Computed values

formula	space group	theory	remark	result	observed
PbBiCuSnSe4	R3m	r2SCANh	-	enthalpy of formation -0.4 eV atom⁻¹	-
Sc2(CH2O2N)(OCN)(OH)3F	P1	HSE06 hybrid DFT	-	theoretical E_gap 6.2 eV	-
silicon sesquitelluride	C2/c	r2SCAN+rVV10	-	maximum directional lattice thermal conductivity at 300 K from the Boltzmann transport equation with r2SCAN 6.01 W/mK	-
MgZrSb	P4/nmm	r2SCAN meta-GGA	-	net spin moment 0.0 Bohr magnetons per atom	-
RbTe2O6	R-3m	r2SCAN meta-GGA	without LO-TO splitting	highest phonon wavenumber at q = 0 (without LO–TO splitting) 761 cm^-1	-
Cs2CoSnO4	I-4	r2SCAN+U	-	density 5.37 g/cc; formation energy with respect to competing phases 48 meV/atom	-
Sr3Ti2O6	Imm2	r2SCAN meta-GGA	-	density 4.89 g/cc; formation energy with respect to competing phases 24 meV/atom; cohesive energy of the solid 6.07 eV atom⁻¹; electronic DOS g(E_F) 0.15 per eV per atom	-
Ba2Os3IrB3C	Pmm2	r2SCAN meta-GGA	-	volume per atom 18 A^3/atom	-
LaMo2Si2C	P4/mmm	r2SCAN meta-GGA	-	theoretical E_gap 0.0 eV	-
InSiPS	Cmc21	r2SCAN+rVV10	-	compression modulus 33 GPa	-
trigonal BaSi2	P-3m1	r2SCAN+rVV10	-	density 4.25 g/cc; formation energy with respect to competing phases 12 meV/atom; cohesive energy of the solid 4.41 eV atom⁻¹; electronic DOS g(E_F) 0.28 per eV per atom	density 4.26 g/cm³ (high-pressure form, EuGe2 type)
wurtzite indium monophosphide	-	r2SCAN+rVV10	-	enthalpy of formation -0.3 eV atom⁻¹	InP (F-43m): formation enthalpy -75 kJ/mol, or -0.39 eV/atom (298 K, thermochemical tables)